Computed values

| compound | space group | case | functional | result | measured |
|---|---|---|---|---|---|
| AlBNAs | R3m | - | PBEsol | a 3.251 Å; c lattice constant 16.25 Å; ρ 4.243 g/cm3; average nearest-neighbour interatomic distance 1.791 Å | - |
| Cd2MgSe3 | P3m1 | +4.5% uniaxial strain along [1-100] | PBEsol | a 4.393 Å; c lattice constant 10.29 Å; ρ 4.856 g/cm3; average nearest-neighbour interatomic distance 2.607 Å; minimum distance from Cd to its nearest neighbors 2.631 Å; largest Cd–ligand distance in the first coordination shell 2.649 Å | - |
| SnWO₅ | I4mm | pressure: 3 GPa | PBE | a 5.325 Å; c lattice constant 9.177 Å; ρ 4.882 g/cm3; average nearest-neighbour interatomic distance 1.861 Å; minimum distance from Sn to its nearest neighbors 1.985 Å; largest Sn–ligand distance in the first coordination shell 2.001 Å | - |
| Sn₄ZnS₅ | I4/mmm | - | r2SCAN+rVV10 | a 4.047 Å; c lattice constant 29.28 Å; ρ 4.851 g/cm3; average nearest-neighbour interatomic distance 2.499 Å; minimum distance from Zn to its nearest neighbors 2.282 Å; largest Zn–ligand distance in the first coordination shell 2.282 Å | - |
| TaMoS₄ | Pm | (001) in-plane biaxial strain of +1.2% | PBE+D3(BJ) | a 5.681 Å; length of lattice vector b 3.273 Å; c lattice constant 6.146 Å; ρ 6.192 g/cm3; average nearest-neighbour interatomic distance 2.429 Å; minimum distance from Mo to its nearest neighbors 2.423 Å | - |
| LaPt₄In | F4̄3m | - | PBEsol | a 7.635 Å; ρ 15.43 g/cm3; average nearest-neighbour interatomic distance 2.845 Å; minimum distance from Pt to its nearest neighbors 2.685 Å; largest Pt–ligand distance in the first coordination shell 2.714 Å | - |
| Al₅C₃N | P6₃mc | - | PBEsol | a 3.292 Å; c lattice constant 21.71 Å; ρ 3.014 g/cm3; average nearest-neighbour interatomic distance 1.927 Å | a = 3.281, c = 21.67 Å (X-ray diffraction), density 3.039 g/cm³ (X-ray density, X-ray diffraction) |
| VNi₂ | I4/mmm | - | PBE | a 3.015 Å; c lattice constant 7.689 Å; ρ 7.999 g/cm3; average nearest-neighbour interatomic distance 2.475 Å | - |
| Ho₃GdIr₁₄C₆ | P6/mmm | - | PBE+U | a 5.396 Å; c lattice constant 13.64 Å | - |
| Nb₂TiVO₈ | Pmmm | (001) in-plane biaxial strain of -1.5% | PBEsol | a 2.908 Å; length of lattice vector b 6.540 Å; c lattice constant 6.746 Å; ρ 5.341 g/cm3; average nearest-neighbour interatomic distance 1.956 Å; minimum distance from Ti to its nearest neighbors 1.948 Å | - |
| LaAgO2 | R-3m | - | PBEsol | a 3.796 Å; c lattice constant 18.19 Å; ρ 6.120 g/cm3; average nearest-neighbour interatomic distance 2.115 Å; minimum distance from O to its nearest neighbors 2.015 Å; largest O–ligand distance in the first coordination shell 2.015 Å | - |
| ordered Sn₀.₅Ge₀.₁₂₅Si₀.₃₇₅ | R3m | - | PBEsol | a 4.224 Å; c lattice constant 42.23 Å; ρ 4.823 g/cm3; average nearest-neighbour interatomic distance 2.555 Å; minimum distance from Ge to its nearest neighbors 2.525 Å; largest Ge–ligand distance in the first coordination shell 2.647 Å | - |
| CaCu₂O₂ | I4₁/amd | - | r2SCAN | a 5.241 Å; c lattice constant 9.547 Å; ρ 5.044 g/cm3; average nearest-neighbour interatomic distance 1.933 Å; minimum distance from Ca to its nearest neighbors 2.278 Å; largest Ca–ligand distance in the first coordination shell 2.278 Å | - |
| MnNiP | P6̄2m | (0001) in-plane biaxial strain of -1.5% | LDA | a 5.637 Å; c lattice constant 3.431 Å; ρ 7.629 g/cm3; average nearest-neighbour interatomic distance 2.189 Å; minimum distance from Mn to its nearest neighbors 2.266 Å; largest Mn–ligand distance in the first coordination shell 2.624 Å | - |
| Sn₂SiGeO₈ | P1 | (010) in-plane biaxial strain of +1.6% | PBEsol | a 5.310 Å; length of lattice vector b 5.236 Å; c lattice constant 9.293 Å; ρ 3.490 g/cm3; average nearest-neighbour interatomic distance 1.783 Å; minimum distance from Ge to its nearest neighbors 1.747 Å | - |
| NbMnP | Pnma | -3% uniaxial strain along [010] | PBE | a 6.264 Å; length of lattice vector b 3.468 Å; c lattice constant 7.239 Å; ρ 7.553 g/cm3; average nearest-neighbour interatomic distance 2.380 Å; minimum distance from Mn to its nearest neighbors 2.282 Å | NbMnP (orthorhombic Pnma): a = 6.166, b = 3.533, c = 7.22 Å (9 K, Pnma setting, diffraction, on the paper's own axes) |
| Sc₂InAl₂N₅ | Immm | - | r2SCAN | a 3.094 Å; length of lattice vector b 4.439 Å; c lattice constant 15.40 Å; ρ 5.162 g/cm3; average nearest-neighbour interatomic distance 2.122 Å | - |
| GdCo3B2 | P6/mmm | +1.5% uniaxial strain along [0001] | PBEsol | a 4.949 Å; c lattice constant 3.010 Å; ρ 9.250 g/cm3; average nearest-neighbour interatomic distance 2.206 Å; minimum distance from B to its nearest neighbors 2.075 Å; largest B–ligand distance in the first coordination shell 2.075 Å | unstrained GdCo3B2 (P6/mmm): a = 5.059, c = 3.019 Å (diffraction) |
| Sr₂HfTiO₆ | P4/mmm | pressure: 6 GPa | r2SCAN | a 3.986 Å; c lattice constant 7.910 Å; ρ 6.575 g/cm3; average nearest-neighbour interatomic distance 2.117 Å; minimum distance from Hf to its nearest neighbors 1.993 Å; largest Hf–ligand distance in the first coordination shell 2.051 Å | - |
| ZrMoCN | P3m1 | - | PBEsol | a 3.024 Å; c lattice constant 5.733 Å; ρ 7.799 g/cm3; average nearest-neighbour interatomic distance 2.214 Å; minimum distance from Zr to its nearest neighbors 2.307 Å; largest Zr–ligand distance in the first coordination shell 2.355 Å | - |
| WMoPt3Al7 | P312 | -4.5% biaxial strain in the (11-20) plane | r2SCAN | a 4.845 Å; c lattice constant 8.108 Å; ρ 10.15 g/cm3; average nearest-neighbour interatomic distance 2.592 Å; minimum distance from Al to its nearest neighbors 2.579 Å; largest Al–ligand distance in the first coordination shell 3.035 Å | - |
| Li2BiSbS4 | Pmma | at 1 GPa | r2SCAN | a 5.525 Å; length of lattice vector b 5.332 Å; c lattice constant 11.08 Å; ρ 4.813 g/cm3; average nearest-neighbour interatomic distance 2.666 Å; minimum distance from S to its nearest neighbors 2.666 Å | - |
| Ni₃Sn₂Sb₂ | Cm | (001) in-plane biaxial strain of -2% | LDA | a 11.79 Å; length of lattice vector b 3.912 Å; c lattice constant 5.312 Å; ρ 9.152 g/cm3; average nearest-neighbour interatomic distance 2.519 Å; minimum distance from Sn to its nearest neighbors 2.469 Å | - |
| MnSeTe | P21/c | +2.4% uniaxial strain along [001] | PBEsol | a 6.089 Å; length of lattice vector b 6.154 Å; c lattice constant 6.385 Å; ρ 7.283 g/cm3; average nearest-neighbour interatomic distance 2.473 Å; minimum distance from Te to its nearest neighbors 2.527 Å | - |